Compound & Symmetry & System & Theory & Remark & Result & experiment \\
\hline
VRuAu2 & #123 & - & r2SCAN & doubtful & lattice parameter c 4.176 Å; density 14.56 g/cc; avg. distance from Au to its 12 NNs 2.806 Å & - \\
Ca3S2Se & #164 & ε_biax = -3.6% in the (10-10) plane & r2SCAN & - & lattice parameter c 9.662 Å; density 3.170 g/cc; mean nearest-neighbour distance 2.814 Å; d_min(Se–first shell) 2.876 Å; longest Se–neighbour distance in the first coordination sphere 2.920 Å; lattice strain perpendicular to the (10-10) planes 2.320 % & - \\
Ti2ZnN & #194 & +1.2% [1-100] uniaxial strain & r2SCAN & - & lattice parameter c 13.28 Å; density 5.550 g/cc; mean nearest-neighbour distance 2.251 Å; d_min(N–first shell) 2.066 Å; longest N–neighbour distance in the first coordination sphere 2.081 Å; avg. transverse strain εT -0.246 % & - \\
BaLaNO & #160 & ε_biax = +1.5% in the (10-10) plane & HSE06 & - & lattice parameter c 19.32 Å; density 6.319 g/cc; mean nearest-neighbour distance 2.555 Å; d_min(O–first shell) 2.596 Å; longest O–neighbour distance in the first coordination sphere 2.827 Å; lattice strain perpendicular to the (10-10) planes -1.266 % & - \\
BaZrCu & #129 & - & r2SCAN & doubtful: two programs disagree under PBEsol & lattice parameter c 7.365 Å & - \\
YPd2Al3 & #191 & ε_biax = +1.5% in the (10-10) plane & r2SCAN & - & lattice parameter c 4.267 Å; density 5.954 g/cc; mean nearest-neighbour distance 2.705 Å; d_min(Al–first shell) 2.628 Å; longest Al–neighbour distance in the first coordination sphere 2.721 Å; lattice strain perpendicular to the (10-10) planes -1.002 % & - \\
BaPbI & #166 & +3% [11-20] uniaxial strain & r2SCAN+D3(BJ) & - & lattice parameter c 36.60 Å; density 5.919 g/cc; mean nearest-neighbour distance 3.312 Å; d_min(Ba–first shell) 3.419 Å; longest Ba–neighbour distance in the first coordination sphere 3.552 Å; avg. transverse strain εT -1.182 % & - \\
Au4BrCl3 & #38 & - & PBEsol & doubtful & lattice parameter c 10.28 Å & - \\
RbCdCl3 & P63/mmc & -1.5% biaxial strain in the (10-10) plane & HSE06 & - & lattice parameter c 6.463 Å; density 3.412 g/cc; mean nearest-neighbour distance 2.823 Å; d_min(Cl–first shell) 2.628 Å; longest Cl–neighbour distance in the first coordination sphere 2.639 Å; lattice strain perpendicular to the (10-10) planes 0.936 % & - \\
B4N2PAs & #160 & +0.8% [11-20] uniaxial strain & r2SCAN & - & lattice parameter c 28.99 Å; density 3.963 g/cc; mean nearest-neighbour distance 1.707 Å; d_min(As–first shell) 1.905 Å; longest As–neighbour distance in the first coordination sphere 2.054 Å; avg. transverse strain εT -0.183 % & - \\
MgZnSSe & #160 & ε_biax = -0.8% in the (10-10) plane & r2SCAN & - & lattice parameter c 19.44 Å; density 3.702 g/cc; mean nearest-neighbour distance 2.387 Å; d_min(Zn–first shell) 2.330 Å; longest Zn–neighbour distance in the first coordination sphere 2.460 Å; lattice strain perpendicular to the (10-10) planes 0.707 % & - \\
tetragonal strontium tungsten oxide & - & +0.75% [110] uniaxial strain & r2SCAN & - & lattice parameter c 11.91 Å; density 6.311 g/cc; mean nearest-neighbour distance 1.918 Å; d_min(W–first shell) 1.785 Å; longest W–neighbour distance in the first coordination sphere 1.787 Å; avg. transverse strain εT -0.220 % & unstrained SrWO4 (scheelite, I41/a): density = 6.354 g/cm³; unstrained SrWO4 (tetragonal, I41/a): a = 5.4, c = 11.9 Å \\
WO3 & P4/nmm & -2.4% biaxial strain in the (100) plane & HSE06 & - & lattice parameter c 3.884 Å; density 7.144 g/cc; mean nearest-neighbour distance 1.807 Å; d_min(W–first shell) 1.732 Å; longest W–neighbour distance in the first coordination sphere 1.881 Å; lattice strain perpendicular to the (100) planes 1.981 % & unstrained WO3 (P21/c): density = 7.16 g/cm³ (specific gravity); unstrained WO3 (α (tetragonal), P4/nmm): a = 5.25, c = 3.915 Å (phase stable 720 to 900 C) \\
NaAgCl2 & #115 & - & PBEsol & doubtful & lattice parameter c 5.588 Å & - \\
WRu3Al2 & #123 & ε_biax = -2% in the (100) plane & r2SCAN & - & lattice parameter c 8.931 Å; density 11.04 g/cc; mean nearest-neighbour distance 2.585 Å; d_min(Al–first shell) 2.546 Å; longest Al–neighbour distance in the first coordination sphere 3.083 Å; lattice strain perpendicular to the (100) planes 2.240 % & - \\
Lu2O2Te & P-3m1 & +0.5% biaxial strain in the (10-10) plane & HSE06 & - & lattice parameter c 7.121 Å; density 9.369 g/cc; mean nearest-neighbour distance 2.399 Å; d_min(Lu–first shell) 2.224 Å; longest Lu–neighbour distance in the first coordination sphere 2.276 Å; lattice strain perpendicular to the (10-10) planes -0.366 % & - \\
CaReF6 & #148 & ε_biax = +2% in the (11-20) plane & PBEsol & - & lattice parameter c 14.80 Å; density 3.790 g/cc; mean nearest-neighbour distance 1.991 Å; d_min(Re–first shell) 1.954 Å; longest Re–neighbour distance in the first coordination sphere 1.961 Å; lattice strain perpendicular to the (11-20) planes -1.022 % & - \\
δ-AuSn & P63/mmc & +1% uniaxial strain along [1-100] & r2SCAN & - & lattice parameter c 5.577 Å; density 11.39 g/cc; mean nearest-neighbour distance 2.834 Å; longest Au–neighbour distance in the first coordination sphere 2.885 Å; avg. transverse strain εT -0.373 % & unstrained AuSn (NiAs type, P63/mmc): a = 4.32, c = 5.53 Å; unstrained AuSn (δ, P63/mmc): density = 11700 kg/m³ \\
Ru3Pt2Ni & #123 & ε_biax = +0.75% in the (100) plane & r2SCAN & - & lattice parameter c 11.38 Å; density 15.19 g/cc; mean nearest-neighbour distance 2.609 Å; d_min(Pt–first shell) 2.670 Å; longest Pt–neighbour distance in the first coordination sphere 2.766 Å; lattice strain perpendicular to the (100) planes -0.599 % & - \\
KAgPCl6 & #5 & - & r2SCAN & doubtful: two programs disagree under PBEsol & lattice parameter c 6.391 Å & - \\
AgCuCdSiSe4 & #82 & +1.2% [110] uniaxial strain & HSE06 & - & lattice parameter c 11.34 Å; density 5.356 g/cc; mean nearest-neighbour distance 2.407 Å; d_min(Cu–first shell) 2.444 Å; longest Cu–neighbour distance in the first coordination sphere 2.445 Å; avg. transverse strain εT -0.401 % & - \\
Ga4AsSb3 & P-4m2 & - & r2SCAN & doubtful: two programs disagree under PBEsol & lattice parameter c 12.01 Å & - \\
alpha-titanium & #194 & ε_biax = +1% in the (10-10) plane & PBEsol & - & lattice parameter c 4.632 Å; density 4.704 g/cc; mean nearest-neighbour distance 2.854 Å; d_min(Ti–first shell) 2.854 Å; longest Ti–neighbour distance in the first coordination sphere 2.931 Å; lattice strain perpendicular to the (10-10) planes -0.967 % & unstrained Ti (P63/mmc): density = 4.5 g/cm³ (298 K); unstrained Ti (cph, P63/mmc): a = 2.95, c = 4.68 Å \\
TeSe2 & #166 & +0.5% [1-100] uniaxial strain & HSE06+D3 & - & lattice parameter c 19.09 Å; density 5.600 g/cc; mean nearest-neighbour distance 2.790 Å; d_min(Te–first shell) 2.790 Å; longest Te–neighbour distance in the first coordination sphere 2.793 Å; avg. transverse strain εT -0.136 % & - \\
chalcopyrite copper indium ditelluride & - & -1% [100] uniaxial strain & r2SCAN & - & lattice parameter c 12.53 Å; density 5.951 g/cc; mean nearest-neighbour distance 2.643 Å; d_min(Cu–first shell) 2.583 Å; longest Cu–neighbour distance in the first coordination sphere 2.583 Å; avg. transverse strain εT 0.378 % & unstrained CuInTe2 (I-42d): a = 6.179, c = 12.36 Å; unstrained CuInTe2 (chalcopyrite, I-42d): density = 6.1 g/cm³ \\
Ti2NiAu & P4mm & +2.4% biaxial strain in the (100) plane & r2SCAN & - & lattice parameter c 6.170 Å; density 9.486 g/cc; mean nearest-neighbour distance 2.636 Å; d_min(Ti–first shell) 2.529 Å; longest Ti–neighbour distance in the first coordination sphere 3.349 Å; lattice strain perpendicular to the (100) planes -2.830 % & - \\
InGaPAs & #156 & ε_biax = +1.6% in the (10-10) plane & r2SCAN & - & lattice parameter c 20.55 Å; density 4.861 g/cc; mean nearest-neighbour distance 2.487 Å; d_min(P–first shell) 2.395 Å; longest P–neighbour distance in the first coordination sphere 2.597 Å; lattice strain perpendicular to the (10-10) planes -0.975 % & - \\
InFeF6 & #2 & -1.5% [11-20] uniaxial strain & HSE06 & - & lattice parameter c 5.617 Å; density 4.011 g/cc; mean nearest-neighbour distance 1.950 Å; d_min(F–first shell) 1.931 Å; longest F–neighbour distance in the first coordination sphere 2.077 Å & - \\
Ag3PO4 & P-3m1 & - & r2SCAN+D3(BJ) & doubtful: two programs disagree under rVV10 & lattice parameter c 5.380 Å & - \\
lithium aluminum iodide & #82 & ε_biax = -1% in the (100) plane & HSE06 & - & lattice parameter c 11.28 Å; density 3.477 g/cc; mean nearest-neighbour distance 2.590 Å; d_min(I–first shell) 2.549 Å; longest I–neighbour distance in the first coordination sphere 2.793 Å; lattice strain perpendicular to the (100) planes 1.158 % & - \\
delafossite copper indium oxide & - & +0.75% [11-20] uniaxial strain & HSE06 & - & lattice parameter c 17.31 Å; density 6.345 g/cc; mean nearest-neighbour distance 1.923 Å; d_min(Cu–first shell) 1.838 Å; longest Cu–neighbour distance in the first coordination sphere 1.838 Å; avg. transverse strain εT -0.191 % & unstrained CuInO2 (delafossite, R-3m): a = 3.292, c = 17.388 Å \\
MgZnSn2As4 & #82 & ε_biax = -1% in the (100) plane & r2SCAN & - & lattice parameter c 11.78 Å; density 4.963 g/cc; mean nearest-neighbour distance 2.524 Å; d_min(Zn–first shell) 2.474 Å; longest Zn–neighbour distance in the first coordination sphere 2.475 Å; lattice strain perpendicular to the (100) planes 1.078 % & - \\